## Rh₄Ru₃ in C2/m, (100) face, 13.4 Å thick film
DFT (PBE) results
electronic DOS in a window of about ±0.2 eV centered on the Fermi energy: 1.342 states/eV per atom

## C15 Co₂Hf in Fd-3m, neutral Co-on-Hf antisite (Co_Hf), 24-site supercell
DFT (PBE) results
electronic DOS in a window of about ±0.4 eV centered on the Fermi energy: 1.314 states/eV per atom
degree of spin polarisation around EF: -43.82 %
total spin moment per cell: 14.28 μ_B
maximum local spin moment: 1.228 μ_B

## Li2GeO3 in Cmc21, (100) surface, 4.8 Å film
DFT (PBE) results
EA: 2.28 eV

## In₂PAs in P-4m2, neutral As vacancy (V_As), 32-atom supercell, referenced to the pure elements
DFT (PBE) results
formation energy: 2.29 eV

## defect chalcopyrite Al₂CdS₄ in I-4
DFT (PBEsol) results
theoretical max. energy gap near EF: 2.851 eV
theoretical occupied-unoccupied gap: 2.851 eV
experiment: band gap = 3.82 eV (single crystal, 295 K, transmittance and reflectance)

## Ni₂KSe₂ in I4/mmm, (100) face, 7.7 Å thick film
DFT-LDA results
work function: 4.05 eV

## FeNi2GaN in P4/mmm
DFT-LDA results
electronic DOS in a window of about ±0.4 eV centered on the Fermi energy: 0.555 states/eV per atom
degree of spin polarisation around EF: -5.49 %
maximum local spin moment: 1.774 μ_B

## GaSb, Ge replacing Ga (Ge_Ga), 1/16 substitution
DFT (PBE) results
theoretical occupied-unoccupied gap: 0.000 eV